Computed values

With DFT (r2SCAN), we obtain for trigonal CaO6Zn5 (P3m1, no. 156) a hole mass (harmonic mean over directions) of 0.956 m_e.

Calculations on orthorhombic ordered SrSe0.25Te0.75 (Cmmm, no. 65) (+2.4% uniaxial strain along [100], other dimensions held) with DFT-PBEsol yield a hole mass (harmonic mean over directions) of 0.360 m_e, an energy relative to the unstrained cell of 3.893 meV/atom and a uniaxial stress, positive in tension of 1.492 GPa.

With vdW-DF3-opt1, we obtain for rhombohedral Br2FLa (R3m, no. 160) a hole mass (harmonic mean over directions) of 1.058 m_e.

With DFT (r2SCAN), we obtain for rhombohedral Ba2BiO6Sc (R-3, no. 148) (remark: doubtful: two programs disagree under PBEsol) a hole mass (harmonic mean over directions) of 1.250 m_e.

With DFT-PBEsol, we obtain for trigonal AlBiHRb (P3m1, no. 156) a hole mass (harmonic mean over directions) of 0.102 m_e, a shear modulus (Hill average) of 15.06 GPa, a Young's modulus (Hill average) of 37.40 GPa, an elastic constant C11 of 62.82 GPa and an elastic constant C12 of 19.75 GPa.

With DFT-PBEsol, we obtain for tetragonal Ag2LaS4Y (I-4m2, no. 119) a hole mass (harmonic mean over directions) of 0.405 m_e.

With HSE06+D3, we obtain for orthorhombic C2N2O (Cmce, no. 64) (remark: doubtful) a hole mass (harmonic mean over directions) of 2.197 m_e.

Calculations on scheelite lutetium vanadate (+0.8% biaxial strain in the (001) plane) with DFT-PBEsol (remark: doubtful) yield a hole mass (harmonic mean over directions) of 2.042 m_e.

With rVV10, we obtain for pentaerythritol (C5H12O4) a hole mass (harmonic mean over directions) of 3.040 m_e.

With DFT-PBEsol, we obtain for orthorhombic ordered Sc0.2Al0.8N (Immm, no. 71) (-1.2% biaxial strain in the (001) plane) a hole mass (harmonic mean over directions) of 0.506 m_e, a median energy of the optical transitions of 8.183 eV, an energy relative to the unstrained cell of 5.038 meV/atom and a mean in-plane stress, positive in tension of -7.495 GPa.

Calculations on orthorhombic cobalt phosphosulphide (CoPS) (Pca21, no. 29) with DFT (r2SCAN) (remark: doubtful) yield a hole mass (harmonic mean over directions) of 0.505 m_e.

With r2SCAN+D3(BJ)-ATM, we obtain for triclinic C6H2B2Cl2O4 (P-1, no. 2) (at 4 GPa) (remark: doubtful) a hole mass (harmonic mean over directions) of 1.279 m_e.

Calculations on trigonal ordered WS1.75Te0.25 (P3m1, no. 156) with rVV10 (remark: doubtful: the gap is so narrow that the bands may be inverted) yield a hole mass (harmonic mean over directions) of 1.017 m_e.

With DFT-PBEsol, we obtain for monoclinic HgPb5S6 (C2/m, no. 12) (+1.6% biaxial strain in the (001) plane) (remark: doubtful: the gap is so narrow that the bands may be inverted) a hole mass (harmonic mean over directions) of 0.296 m_e.

Calculations on ZnCd3TeSe3 (R3m) with DFT-PBEsol yield a hole mass (harmonic mean over directions) of 0.150 m_e, a shear modulus (Hill average) of 16.95 GPa, a Young's modulus (Hill average) of 45.84 GPa, an elastic constant C11 of 78.07 GPa and an elastic constant C12 of 39.14 GPa.

With DFT-PBEsol, we obtain for La3CuSnSe7 (P63) a hole mass (harmonic mean over directions) of 0.424 m_e.

Calculations on tetragonal BeMgP4Pb2 (I-4, no. 82) with DFT (r2SCAN) yield a hole mass (harmonic mean over directions) of 0.172 m_e, a shear modulus (Hill average) of 33.65 GPa, a Young's modulus (Hill average) of 85.47 GPa, an elastic constant C11 of 88.14 GPa and an elastic constant C12 of 48.04 GPa.

Experimentally, ZrS3 (P21/m) at ambient pressure has a hole mass of 0.49 m_e (along a, nano-ARPES). Calculations on orthorhombic zirconium trisulphide (ZrS3) (Cmcm, no. 63) (at 1.5 GPa) with GFN1-xTB (tight binding) (remark: doubtful: it relaxed to a cell whose proportions differ from the given one's by over 8%) yield a hole mass (harmonic mean over directions) of 1.940 m_e.

With hybrid DFT (HSE06), we obtain for tetragonal digallium pentatelluride (Ga2Te5) (I4/m, no. 87) (+1.12% shear strain between [001] and [100]) (remark: doubtful) a hole mass (harmonic mean over directions) of 0.457 m_e.

Calculations on rhombohedral F6SbTl3 (R3, no. 146) with MS-PBEl yield a hole mass (harmonic mean over directions) of 1.744 m_e.

With WC, we obtain for tetragonal ordered Hf0.5Zr0.5GeO4 (P-42m, no. 111) (remark: doubtful) a hole mass (harmonic mean over directions) of 1.550 m_e.

Calculations on CaPbTeO6 (P312) (on the lattice of SrPbTeO6) with r2SCAN+D3(BJ) yield a hole mass (harmonic mean over directions) of 4.891 m_e.

Calculations on Na2CdBr4 (Cmmm) (-0.75% uniaxial strain along [001]) with rSCAN (remark: doubtful) yield a hole mass (harmonic mean over directions) of 1.879 m_e.

With DFT (r2SCAN), we obtain for Be2SSe (I-42d) (-2% biaxial strain in the (100) plane) a hole mass (harmonic mean over directions) of 0.480 m_e, an energy relative to the unstrained cell of 6.796 meV/atom and a mean in-plane stress, positive in tension of -3.470 GPa.

With vdW-DF-C09, we obtain for triclinic BrCl2I (P-1, no. 2) a hole mass (harmonic mean over directions) of 2.266 m_e, a shear modulus (Hill average) of 8.31 GPa, a Young's modulus (Hill average) of 21.59 GPa and a Poisson's ratio (Hill average) of 0.299.

With TPSS, we obtain for Mg4Sn3GeP8 (P1) a hole mass (harmonic mean over directions) of 0.376 m_e.

With AM05, we obtain for monoclinic Al5As5InSb (Cm, no. 8) (on the lattice of InAl5P5Sb) a hole mass (harmonic mean over directions) of 0.243 m_e.

Calculations on orthorhombic Ba2HfS6Sn (Pmn21, no. 31) with DFT-PBEsol yield a hole mass (harmonic mean over directions) of 0.759 m_e.

Calculations on demicheleite-(Br) (bismuth thiobromide) (+2.4% biaxial strain in the (010) plane) with r2SCAN+D3(BJ) (remark: doubtful) yield a hole mass (harmonic mean over directions) of 1.138 m_e.

Calculations on tetragonal CdGeIn2P4 (I-42m, no. 121) with DFT-PBEsol yield a hole mass (harmonic mean over directions) of 0.146 m_e.

Calculations on MnZnF4 (C2/c) with DFT-PBEsol (remark: doubtful) yield a hole mass (harmonic mean over directions) of 3.740 m_e.

With DFT-PBEsol, we obtain for trigonal InO3Si (P-31m, no. 162) (-3% uniaxial strain along [1-100], other dimensions held) a hole mass (harmonic mean over directions) of 0.945 m_e, an energy relative to the unstrained cell of 9.861 meV/atom and a uniaxial stress, positive in tension of -7.543 GPa.